half-Heusler NbIrGe; TASK; reciprocal of the direction-averaged inverse hole effective mass: 0.621 m0
half-Heusler TiCoSb (F-43m); DFT-LDA (remark: doubtful); reciprocal of the direction-averaged inverse hole effective mass: 0.757 m0 [observed: hole mass = 1.9 m_e (half-Heusler C1b, single crystal, heavy holes, ARPES)]
triclinic Cd2MgZn3Te6 (P1); PBEsol+U; reciprocal of the direction-averaged inverse hole effective mass: 0.211 m0
triclinic MgAl2SeS2Te (P1); DFT (PBEsol) (remark: doubtful); reciprocal of the direction-averaged inverse hole effective mass: 0.909 m0
orthorhombic Be2PdO4 (Cmmm); DFT (PBEsol); reciprocal of the direction-averaged inverse hole effective mass: 1.968 m0
hexagonal YTeF (P6_3mc); SCAN+rVV10; reciprocal of the direction-averaged inverse hole effective mass: 0.633 m0
trigonal GaGeO3 (P-31m); r2SCAN meta-GGA; reciprocal of the direction-averaged inverse hole effective mass: 0.865 m0
NaMg2InSeS3 (Cm); r2SCAN meta-GGA; reciprocal of the direction-averaged inverse hole effective mass: 0.916 m0; frequency of the highest optical mode at Γ in the computed cell: 330.5 1/cm; NaMg2InSe4–NaMg2InS4 mixing energy (I-42m endmembers as reference): 2.117 meV per atom
In2GaAlSb3As (P1); r²SCAN-L; reciprocal of the direction-averaged inverse hole effective mass: 0.072 m0; In3AlSb3As–Ga3AlSb3As mixing energy (Cm endmembers as reference): 1.122 meV per atom
tetragonal MgAu2Se4 (I4_1/a); optPBE-vdW (remark: doubtful: the gap is so narrow that the bands may be inverted); reciprocal of the direction-averaged inverse hole effective mass: 0.853 m0
tetragonal LuMgNO (P4/mmm); r2SCAN meta-GGA; reciprocal of the direction-averaged inverse hole effective mass: 0.302 m0
trigonal Ca3Zn3S4Te2 (P3m1); TASK; reciprocal of the direction-averaged inverse hole effective mass: 0.803 m0
monoclinic Zn6S5Te (Cm); r2SCAN meta-GGA; reciprocal of the direction-averaged inverse hole effective mass: 0.352 m0
monoclinic Al5P3As2 (C2); DFT (PBEsol); reciprocal of the direction-averaged inverse hole effective mass: 0.304 m0; Voigt–Reuss–Hill shear modulus: 43.17 GPa; Hill-averaged Young's modulus: 109.9 GPa; Poisson's ratio from the Hill-averaged bulk and shear moduli: 0.273; Vickers hardness (empirical model): 6.518 GPa
LaYO4 (P1); AM05; reciprocal of the direction-averaged inverse hole effective mass: 1.446 m0; LaO2–YO2 mixing energy (Amm2 endmembers as reference): 11.73 meV per atom
rhombohedral BeZn3S3Se (R3m); TASK; reciprocal of the direction-averaged inverse hole effective mass: 0.473 m0